Calculated properties

TASK gives Ac4N2O3 (C2/m) a calculated VBM–CBM gap of 2.9 eV.
HSE06 gives Mg2AuGa3 (Pmm2) a calculated VBM–CBM gap of 0.0 eV.
HSE12s gives Si2GeSn (R3m) a calculated VBM–CBM gap of 0.4 eV.
rVV10 predicts that ZrMoS2SeTe (P1) (remark: doubtful: it relaxed to a cell whose proportions differ from the given one's by over 8%) has a calculated VBM–CBM gap of 0.0 eV.
HSE06 predicts that Sc3CoAl3Sn2 (P-62m) (on the lattice of Sc3CoAl3Ge2) has a calculated VBM–CBM gap of 0.0 eV.
r2SCAN gives KIF2 (P63/mmc) (+3% biaxial strain in the (10-10) plane) a calculated VBM–CBM gap of 2.0 eV.
As measured, unstrained Ba3Lu4O9 (R3) has a band gap of 5.64 eV (powder, diffuse reflectance). HISS+SOC predicts that Ba3Lu4O9 (R3) (+2.25% shear strain between [1-100] and [0001]) has a calculated VBM–CBM gap of 5.7 eV.
B1WC predicts that Ga2S2Te (Cc) (-3% uniaxial strain along [100]) has a calculated VBM–CBM gap of 2.6 eV.
SCAN+rVV10 predicts that Ca3Tl3Se2SCl3 (Cm) has a calculated VBM–CBM gap of 2.8 eV.
r²SCAN+D3(BJ) predicts that CaOBr (C2/m) has a calculated VBM–CBM gap of 3.4 eV.
LDA predicts that Sr2Ag2Se3 (C2/m) has a calculated VBM–CBM gap of 0.7 eV.
PBEsol predicts that Sc3InN4 (I4/mmm) (+1% uniaxial strain along [001]) has a calculated VBM–CBM gap of 0.5 eV.
HSE06+D3 predicts that H2As2ZrO6 (P-3m1) (remark: doubtful: two programs disagree under rVV10) has a calculated VBM–CBM gap of 6.1 eV.
HSE06 predicts that Na2ScAsS4 (P2/m) has a calculated VBM–CBM gap of 2.2 eV.
HISS predicts that TaVNi6 (Cmmm) has a calculated VBM–CBM gap of 0.0 eV.
HSE06 predicts that In2PBi (I-42d) has a calculated VBM–CBM gap of 0.0 eV.
r2SCAN gives Ti2NbSb (Ama2) a calculated VBM–CBM gap of 0.0 eV.
B3LYP+SOC gives Cd5ZnSe6 (P3m1) a calculated VBM–CBM gap of 1.6 eV.
r2SCAN gives Rb4AlGa3Si2Ge2 (Imm2) a calculated VBM–CBM gap of 0.3 eV.
r2SCAN predicts that BeCu2GeTe4 (I-4) has a calculated VBM–CBM gap of 0.2 eV.
PBE0 predicts that KHClI (Pm) has a calculated VBM–CBM gap of 5.8 eV.
RS-DDH predicts that Ca2AuAs (Fm-3m) has a calculated VBM–CBM gap of 0.3 eV.
rev-vdW-DF2 gives La2Ag2O5 (C2/m) (at 4 GPa) a calculated VBM–CBM gap of 0.0 eV.
HSE06 predicts that V3Rh2Pt (P4/mmm) has a calculated VBM–CBM gap of 0.0 eV.
HISS+SOC gives MgHg2ZnSe4 (R3m) (+0.8% uniaxial strain along [0001]) a calculated VBM–CBM gap of 1.2 eV.
rVV10 gives Hf2SnSTe4Se (P1) a calculated VBM–CBM gap of 0.0 eV.
HISS predicts that Zr2N2O (I4/mmm) has a calculated VBM–CBM gap of 3.3 eV.
r²SCAN-L predicts that Nb2InB2 (Cmmm) has a calculated VBM–CBM gap of 0.0 eV.
As measured, unstrained CaMg2N2 (trigonal P-3m1) has a band gap of 3.2 eV (powder, 300 K, diffuse reflectance). HSE06 predicts that CaMg2N2 (P-3m1) (-2.25% uniaxial strain along [0001]) has a calculated VBM–CBM gap of 3.4 eV.
HSE06 gives B2NP (Pmc21) (-2.4% biaxial strain in the (100) plane) a calculated VBM–CBM gap of 1.7 eV.
Experimentally, SrSe (Fm-3m) has a band gap of 3.81 eV (single crystal, optical spectra). LDA predicts that rock salt SrSe (Fm-3m) has a calculated VBM–CBM gap of 1.9 eV.
r2SCAN gives Ir2CuSn (Fm-3m) a calculated VBM–CBM gap of 0.0 eV.